Compound, Symmetry, Case, Theory, Remark, Result, measured
SrGa2H2(11-20) surface, "P-3m1, trigonal", 4.4 Å thin film, PBE, -, CBM depth below vacuum 3.16 eV, -
ordered Hg0.5Zn0.5Te, "P-4m2, tetragonal", "neutral Zn vacancy defect, 32-atom cell, chemical potentials of the pure elements", PET-OMAD-S (machine-learned potential), -, formation energy E_f 1.75 eV, -
Cs2PtBr6, -, "slab model of the (110) surface, ca. 8 Å thick, outermost bromine exchanged for fluorine", PBEsol, -, CBM depth below vacuum 4.15 eV, -
Zn4Hg4S4TeSe3, P3m1, -, PBE, -, mass per unit volume 6.226 g/cm^3; mean NN distance 2.461 angstrom; cell parameter a 8.365 angstrom; c 6.851 angstrom; avg. distance from Se to its 4 NNs 2.562 angstrom; avg. distance from Te to its 4 NNs 2.694 angstrom, -
CuGaO2, Pna21, "(100) surface, 13.3 Å film", HSE06, -, CBM depth below vacuum 4.63 eV, -
ordered Ge0.25Si0.75O2, "Cmmm, orthorhombic", "neutral O vacancy defect (site 1 of 3), 24-atom cell, chemical potentials of the pure elements", MACE-MPA-0 (machine-learned potential), -, formation energy E_f 5.81 eV, -
FeCoPtNi, "Pm, monoclinic", -, EAM (force field), -, volume 11.8 A^3/atom, -
Ga4TeSSe2, "P3m1, trigonal", "Br incorporated on the S sublattice, 1/4 substitution", revPBE+D3, "doubtful: the moment doesn't fit the electron count, so bands are partly filled on this k-mesh", theoretical largest spacing between adjacent energy levels near the Fermi level 0.426 eV; theoretical E_LUMO − E_HOMO 0.000 eV, -
CoNiSi2(1 1 0) surface, "Pmm2, orthorhombic", 8.7 Å thin film, PBE, -, workfunction 4.89 eV, -
LuBi2O4Cl, P4/mmm, "neutral Bi-on-Lu antisite, 32-atom cell, from the pure elements", MACE-MPA-0 (machine-learned potential), -, formation energy E_f 6.53 eV, -
BeCoNiGe, F-43m, -, PBEsol, -, magnetic moment per atom 0.19 μ_B/atom, -
NbWS2Se2, "Cm, monoclinic", "2D sheet, 2-layer stack", LDA, -, mean density of states in a window of roughly ±0.2 eV centred on EF 0.553 states/eV per atom, -
hexagonal La2O2S, P-3m1, "(11-20) surface, 6.1 Å film", PBE, -, γ_surf 0.89 J m⁻², -
MgZn2O3, "P21, monoclinic", "neutral O vacancy defect (next to 4 Zn), 24-atom simulation cell", PBE, -, mean outward displacement of first-shell atoms from the defect site -0.164 angstrom; maximum change in position of a host atom 0.218 angstrom, -
GaAlAsSb(11-20) surface, "R3m, rhombohedral", 8.5 Å thin film, PBE, -, γ_surf 0.48 J m⁻², -
Co3Ge2(11-20) surface, "P-6m2, hexagonal", 7.7 Å thin film, SevenNet-l3i5 (machine-learned potential), -, γ_surf 1.31 J m⁻², -
chalcostibite CuSbS2(1 0 0) surface, -, 9.2 Å thin film, r²SCAN+D3(BJ), -, CBM depth below vacuum 4.21 eV, CuSbS2 (Pnma): electron affinity 3.43 eV (XPS)
RuIr, "P-6m2, hexagonal", "neutral Ru vacancy defect, in the ruthenium-rich limit, using a cell of 36 atoms", PBE, doubtful: it includes the strain energy of another functional's geometry, formation energy E_f 1.36 eV, -
Pt3Pd2(10-11) surface, "R-3m, rhombohedral", 7.1 Å thin film, PBEsol, -, mean NN distance 2.670 angstrom; slab thickness between the outermost nuclei 6.462 angstrom; minimum nearest-neighbour distance 2.653 angstrom, -
rutile TiO2(1 1 0) surface, "P42/mnm, tetragonal", 13.0 Å thin film, PBE0+D3(BJ)-ATM, -, theoretical bandgap 4.43 eV, "bulk TiO2 (rutile, P42/mnm): band gap 3.1 eV (nominal reported gap)"
chalcopyrite CuGaS2(1 1 0) surface, "I-42d, tetragonal", 3.8 Å thin film, PET-MAD-S 1.6 (machine-learned potential), -, γ_surf 0.45 J m⁻², -
α-quartz GeO2, P3221, "(0001) surface, 7.6 Å film", HSE06@PBE, -, ionisation energy 9.63 eV, -
Sn2SiGe3, "P3m1, trigonal", "neutral Sn vacancy defect (site 2 of 4), 36-atom cell, chemical potentials of the pure elements", r²SCAN, doubtful: it includes the strain energy of another functional's geometry, formation energy E_f 1.55 eV, -
AuAg(11-20) surface, "R-3m, rhombohedral", 4.3 Å thin film, vdW-DF, -, theoretical bandgap 0.00 eV, -
LiAgF2, "P4/mmm, tetragonal", -, PBE, -, ΔE_mix vs. Pm-3m AgF and Pm-3m LiF 129.5 meV/atom, -
GaAlPSb, "P3m1, trigonal", -, PBE, -, G_VRH 32.10 GPa; Hill Young's modulus EH 80.75 GPa; C11 99.42 GPa; C12 36.66 GPa; C13 24.26 GPa; C33 132.5 GPa, -
CsCl-type CsI(1 1 0) surface, -, 13.2 Å thin film, PBE, -, ionisation energy 4.95 eV, CsI (Pm-3m): ionisation energy 6.4 eV (photoemission threshold)
α-cristobalite SiO2, P41212, "(001) surface, 8.6 Å film", HSE06@PBE, -, theoretical bandgap 5.64 eV, bulk SiO2 (phase not stated): band gap 9.0 eV (300 K)
rock salt NaBr, -, -, HSE06@PBE, -, theoretical largest spacing between adjacent energy levels near the Fermi level 5.351 eV; theoretical E_LUMO − E_HOMO 5.351 eV, band gap 7.1 eV
Be24HfMn, C2/m, -, PBEsol, -, mean density of states in a window of roughly ±0.4 eV centred on EF 0.210 states/eV per atom; DOS spin polarization near EF -1.91 %; highest spin moment of any atom 2.226 Bohr magnetons, -
ordered TaBr2.5Cl1.5, "Cm, monoclinic", "neutral Br vacancy defect (site 2 of 3), 30-atom simulation cell", r²SCAN+D3(BJ), -, theoretical largest spacing between adjacent energy levels near the Fermi level 0.877 eV; theoretical E_LUMO − E_HOMO 0.161 eV, -
MgScGaSnN4, "Pm, monoclinic", "C incorporated on the N sublattice (next to 1 Ga, 2 Mg and 1 Sn), 1 in every 16, with +3.6% equibiaxial strain parallel to (100) in the ordered crystal's frame", MACE-MPA-0 (machine-learned potential), -, substitutional energy 2.72 eV, -